With DFT (LDA), we obtain for the (100) surface of Zr2SiGe in Pmn21 (11.5 Å film) a calculated E_gap of 0.00 eV.
Calculations on HfTiN2 in Pmmn with DFT (r2SCAN) yield a calculated E_gap of 0.00 eV.
With HSE06@PBE, we obtain for the (110) chalcopyrite InAgS2 surface in I-42d, #122 (8.2 Å thick) a calculated E_gap of 2.21 eV. Experiment gives bulk InAgS2 (chalcopyrite, I-42d) a band gap of 1.9 eV.
Calculations on the (001) epsilon-FeSi-type NiSi surface (6.7 Å thick) with WC yield a calculated E_gap of 0.00 eV. When bulk NiSi (Pnma) is measured, the band gap is 0 eV (a metal, no gap).
Calculations on the (110) sphalerite-type CdSe surface (13.1 Å thick) with hybrid DFT (HSE06) yield a calculated E_gap of 2.00 eV. Experiment gives bulk CdSe (zincblende, F-43m) a band gap of 1.7 eV (300 K).
With GW (G0W0@PBE), we obtain for KAgAlF5 in Pmmm a calculated E_gap of 6.84 eV.
Calculations on GeSn2N4 in R3m, #160 with DFT (LDA) (remark: doubtful: the gap is so narrow that the bands may be crossed or inverted) yield a calculated E_gap of 0.09 eV.
Calculations on the (001) GdSb surface in Fm-3m, #225 (12.2 Å thick) with DFT (LDA) yield a calculated E_gap of 0.00 eV.